BaFeSi4O10 (P21212): calculated and measured properties

Volume. Experiment gives 13.62 Å³/atom (diffraction). Calculations give 14.17 Å³/atom with r2SCAN+U.